Simulation summary

In3GaAs2Sb2 [Pmm2], ε_biax = -1.5% in the (001) plane
functional: GAM
E_strain: 3.084 meV atom⁻¹
mean in-plane stress σ∥ (positive = tensile): -0.974 GPa

TaCr2Ga [P4/mmm]
functional: GGA-PBEsol
magnetic moment: 0.61 μ_B/atom

Sn9Si7 [P3m1], ε_biax = +0.75% in the (0001) plane
functional: r²SCAN
atomic volume: 28.4 Å³ per atom

CsSe3 [P-1], uniaxial [001] strain of +2.4%, laterally clamped
functional: r²SCAN
electron effective mass m*: 1.18 m_e

Cs2NaLi2Br5 [P1], -3% uniaxial deformation along [100]
functional: HSE
calculated bandgap: 5.51 eV

TaV7 [I4/mmm]
functional: PET-MAD-S 1.6 (machine-learned potential)
elastic modulus C44: 20.94 GPa
Voigt-Reuss-Hill Poisson ratio ν_VRH: 0.400
polycrystalline longitudinal sound velocity: 4.810 km s⁻¹
S-wave velocity of the polycrystalline material: 1.966 km s⁻¹
Debye temperature (elastic): 273.8 K

BaNbP2 [R-3m]
functional: GGA-PBEsol
D(E) averaged from about 0.2 eV below to about 0.2 eV above EF: 0.599 states/eV per atom
mean carrier speed at the Fermi energy: 3.784 10⁵ m/s
G_VRH: 52.24 GPa
VRH-averaged elastic modulus E: 131.2 GPa
elastic modulus C11: 144.2 GPa
elastic modulus C12: 41.44 GPa

Y6Rh2Al5InGe4 [Amm2]
functional: HSE
enthalpy of formation: -1.00 eV atom⁻¹

LaTlSeTe [P-6m2]
functional: HSE
calculated bandgap: 1.89 eV

RuPt4NiSi4 [Amm2], -0.5% uniaxial deformation along [100]
functional: HSE
calculated bandgap: 0.00 eV

cubic perovskite BaSiO3 [Pm-3m]
functional: GAM
bulk modulus B: 162 GPa

FePt2Ga [I4/mmm]
functional: GGA-PBEsol
magnetocrystalline anisotropy energy density (positive for an easy axis): -7.514 MJ/m³
orbital contribution to the magnetic moment of the most magnetic element: 0.021 μB
Voigt-Reuss-Hill Poisson ratio ν_VRH: 0.352
polycrystalline longitudinal sound velocity: 4.529 km s⁻¹
S-wave velocity of the polycrystalline material: 2.163 km s⁻¹
Debye temperature (elastic): 301.1 K

eta-AuSn4 [Ccce]
functional: MACE-MPA-0 (machine-learned potential)
enthalpy of formation: -0.08 eV atom⁻¹
measured: AuSn4 (Aea2): formation enthalpy -39.5 kJ/mol, or -0.08188 eV/atom (solution calorimetry)

In4GaP4As [I-4m2]
functional: WC
hole effective mass (harmonic mean over directions): 0.091 m_e

Co2WGe2 [I4/mmm]
functional: r²SCAN
D(E) averaged from about 0.2 eV below to about 0.2 eV above EF: 0.786 states/eV per atom

AlCo3 [Pm-3m], ε_biax = -1.5% in the (001) plane
functional: GGA-PBEsol
orbital contribution to the magnetic moment of the most magnetic element: 0.080 μB
E_strain: 1.535 meV atom⁻¹
mean in-plane stress σ∥ (positive = tensile): -1.552 GPa